Crystal & Space group & System & Theory & Remark & Result & experimental value \\
\hline
Ge2Te3Se & #8 & - & optB88-vdW & - & electronic DOS in a window of about ±0.4 eV centered on the Fermi energy 0.455 states/eV per atom & - \\
GaAlAsSb & R3m & +1.5% shear strain between [11-20] and [0001] & PET-OMat-S (machine-learned potential) & without LO-TO splitting & highest Γ-point phonon frequency 352 cm-1 & - \\
ErFe2Si2 & #139 & (001) in-plane biaxial strain of -2% & SevenNet-l3i5 (machine-learned potential) & - & strain energy Es 7.735 meV atom⁻¹; average in-plane normal stress (+ tensile, − compressive) -3.967 GPa & - \\
AuNiSb2 & P-3m1 & - & DFT (PBEsol) & - & softest optical mode frequency at q = 0 (negative if unstable) 77.19 cm-1; basal-plane ρe-ph at 300 K 10.19 micro-ohm cm; c-axis ρe-ph at 300 K 16.29 micro-ohm cm; electron-phonon coupling strength λ 0.361; electron mean free path at 300 K 10.35 nm & - \\
LiFeO2 & #13 & - & hybrid DFT (HSE06) & - & cell volume per atom 9 Å³/atom & - \\
NaIrSSe & #160 & - & DD-r²SCANH & - & theoretical direct band gap 1.711 eV & - \\
Mg2CdZnSe4 & Amm2 & - & DFT (PBEsol) & - & total (electronic + ionic) dielectric constant 9 & - \\
ScAgAl & Amm2 & - & DFT (PBEsol) & doubtful: it relaxed to a cell whose proportions differ from the given one's by over 8% & E_f -0.4 eV atom⁻¹ & - \\
TiV2Co6Sn3 & #71 & pressurized to 8 GPa & DFT (r2SCAN) & - & electronic DOS in a window of about ±0.4 eV centered on the Fermi energy 0.409 states/eV per atom; near-EF spin polarization 97.28 %; maximum atom-resolved spin moment 1.196 μB & - \\
ScNaSe2 & R3m & - & PET-OMAD-S (machine-learned potential) & - & cell volume per atom 25 Å³/atom & - \\
HfPtNiZn & #216 & - & hybrid DFT (HSE06) & - & electronic DOS in a window of about ±0.2 eV centered on the Fermi energy 0.449 states/eV per atom; Fermi-surface average of vF 6.537 10⁵ m/s & - \\
RhSn2 & #225 & - & MS-B86bl & - & cell volume per atom 21 Å³/atom & RhSn2 (I4/mcm): volume = 19.37 Å³/atom (diffraction) \\